Calculated properties

Formula	Symmetry	System	Method	Remark	Result	measured
NaCl-type AlAs	-	-	OFR2	-	density of states within about 0.4 eV of the Fermi level 0.377 states/eV per atom	-
ordered PbHf$_{0.5}$Ti$_{0.5}$O$_{3}$	R3	with the lattice vectors of Pb$_{2}$HfZrO$_{6}$	B3LYP	-	calculated band gap 3.83 eV	-
PbZn$_{3}$S$_{2}$Te$_{2}$	R3m	with the lattice vectors of CdZn$_{3}$S$_{2}$Te$_{2}$	HSE06	-	calculated smallest direct gap 1.576 eV	-
ZnSe	P4$_{2}$/mnm	-	PBEsol	-	calculated band gap 1.38 eV	ZnSe (F-43m): band gap 2.6 eV (0 K)
Ag$_{2}$HgPbSTe$_{3}$	Cm	-	PBEsol	-	lowest optical phonon at the zone centre (negative if imaginary) 25.56 cm⁻¹	-
YScO$_{4}$	Cm	+2% (010) biaxial strain, out-of-plane dimension fixed	PBEsol	-	static dielectric constant 14.8	-
VNbWC$_{3}$	I4mm	-	r2SCAN	-	density of states within about 0.2 eV of the Fermi level 0.457 states/eV per atom	-
SrAg$_{2}$Te$_{2}$	I4/mmm	-	PBEsol	-	formation energy -0.67 eV/atom	-
Li$_{3}$Ti$_{3}$Ir$_{3}$SnSi$_{2}$	Imm2	+2.25% (100) biaxial strain, out-of-plane dimension fixed	PBEsol	-	energy relative to the unstrained cell 16.83 meV/atom; mean in-plane stress, positive in tension 8.221 GPa	-
PdAuPtSn$_{2}$	P3m1	with the lattice vectors of PdAuNiSn$_{2}$	PET-OMat-S (machine-learned potential)	-	lowest optical phonon at the zone centre (negative if imaginary) 57.33 cm⁻¹	-
Al2B3N5	Imm2	+1% biaxial strain in the (001) plane	r2SCAN	-	lattice constant a 2.787 Å; lattice constant b 13.86 Å; lattice constant c 3.974 Å; density 3.385 g/cm³; mean distance to the nearest neighbour 1.645 Å; shortest distance from Al to its first shell of neighbours 1.829 Å	-
SrCd2TeO6	R-3	-	MACE-MPA-0+D3(BJ) (machine-learned potential)	-	elastic constant C44 50.31 GPa; Poisson's ratio (Hill average) 0.292; longitudinal speed of sound in a polycrystal 5.293 km/s; transverse speed of sound in a polycrystal 2.867 km/s; elastic Debye temperature 393.6 K	-
LaPdMnGe$_{2}$	I$\bar{4}$m2	under 5 GPa	HSE06	-	magnetic moment 0.88 μB/atom	-
VAl$_{2}$	Cmmm	-	r²SCAN+rVV10	-	volume 14.3 Å³/atom	-
beta-V$_{2}$O$_{5}$	-	+2.4% uniaxial deformation along [100]	PET-MAD-S 1.6+D3(BJ) (machine-learned potential)	-	volume 11.4 Å³/atom	unstrained V2O5 (Pmmn): volume 12.65 Å³/atom (diffraction)
Ir$_{3}$Ga	P4/mmm	-	vdW-DF-cx	without LO-TO splitting	highest zone-center phonon 214 cm-1	-